Mn₂Cr₃GaS₈ (manganese chromium gallium sulfide) [R3̄m] / r2SCAN+rVV10 / max. atomic spin moment m_s 4.238 Bohr magnetons
YTiSi₂O₇ [C2] / PBEsol / max. atomic spin moment m_s 0.731 Bohr magnetons
PbPoMnO₆ [P312] / mBJ / max. atomic spin moment m_s 2.523 Bohr magnetons
MgVO₃ (magnesium vanadium oxide) [Cmcm] / PBEsol / max. atomic spin moment m_s 0.754 Bohr magnetons
Sc2Co12P7 [P-6] / v2-sregTM / max. atomic spin moment m_s 0.871 Bohr magnetons
Cs2MoF5 [P4/mmm] / PBEsol / max. atomic spin moment m_s 2.356 Bohr magnetons
CaH₁₂O₆Cl₂ [P321], N dopant on an O site (NO) (3-fold site), substituted fraction x = 1/12 / HSE06 (remark: doubtful: the result may have an error that comes from the set-up or the analysis) / max. atomic spin moment m_s 0.314 Bohr magnetons
MgMoF₆ (magnesium molybdenum fluoride) [C2/m] / rVV10 / max. atomic spin moment m_s 1.693 Bohr magnetons
In2S2Se, Sb substituting for Se in a sheet, 11.1% Sb / PBEsol / max. atomic spin moment m_s 0.260 Bohr magnetons
YBiCl6 [C2], Se substituting for Cl (site 2 of 3), 1 in 24 / r2SCAN+D3(BJ) (remark: doubtful) / max. atomic spin moment m_s 0.706 Bohr magnetons
ThCrS₃ (thorium chromium sulfide) [Pnma] / r2SCAN (remark: not the ground state) / max. atomic spin moment m_s 3.472 Bohr magnetons
Co₃Al₂B₂ (cobalt aluminum boride) [Cmmm], (100) face, film thickness 5.8 Å / BEEF-vdW / max. atomic spin moment m_s 1.317 Bohr magnetons
KNp₂Se₆ (potassium neptunium selenide) [Immm] / HSE06 / max. atomic spin moment m_s 2.992 Bohr magnetons
BaCaSrFeO₆ [I4̄] / HSE06 / max. atomic spin moment m_s 2.658 Bohr magnetons
β-RbCrCl₃(110) surface [C2/m], film thickness 12.0 Å / PBEsol (remark: not the ground state) / max. atomic spin moment m_s 3.465 Bohr magnetons
Cs₂MnBr₆ (cesium manganese bromide) [Fm3̄m], (110) face, film thickness 11.2 Å / BLYP / max. atomic spin moment m_s 3.066 Bohr magnetons
Ir2CoNi [I4/mmm] / HISS / max. atomic spin moment m_s 2.309 Bohr magnetons
wolframite NiWO₄ / PBEsol (remark: not the ground state) / max. atomic spin moment m_s 1.528 Bohr magnetons [experimental value: ordered moment 2.25 μB (single crystal, for Ni, single-crystal neutron diffraction)]
orthorhombic TmMnO₃(001) surface, film thickness 5.2 Å / PBEsol (remark: doubtful: the result may have an error that comes from the set-up or the analysis) / max. atomic spin moment m_s 2.735 Bohr magnetons
gurimite (Ba₃V₂O₈), Zr dopant on a Ba site (Zr_Ba) (6-fold site), Zr doping level: 16.7% / r2SCAN+D3(BJ)-ATM (remark: doubtful: the cells may differ in a second way, such as a distortion that only some of them made, so their differences needn't come from the stated change) / max. atomic spin moment m_s 1.495 Bohr magnetons
Sr₂NiO₃Cl(100) surface [P4/nmm], film thickness 3.8 Å / HISS / max. atomic spin moment m_s 1.050 Bohr magnetons
LaCrF₆ (lanthanum chromium fluoride) [Fm3̄m] / r2SCAN+rVV10 / max. atomic spin moment m_s 2.543 Bohr magnetons
Mg₃BN₃ [P4/mmm], Mn dopant on a B site (MnB), substituted fraction x = 1/8 / PBEsol (remark: doubtful: differences from other cells or methods may come from unequal k-meshes, smearings or other settings) / max. atomic spin moment m_s 1.017 Bohr magnetons
CsNbP₂O₈ [C2/m], neutral Cu interstitial (Cuᵢ), supercell of 36 atoms / PBEsol / max. atomic spin moment m_s 0.193 Bohr magnetons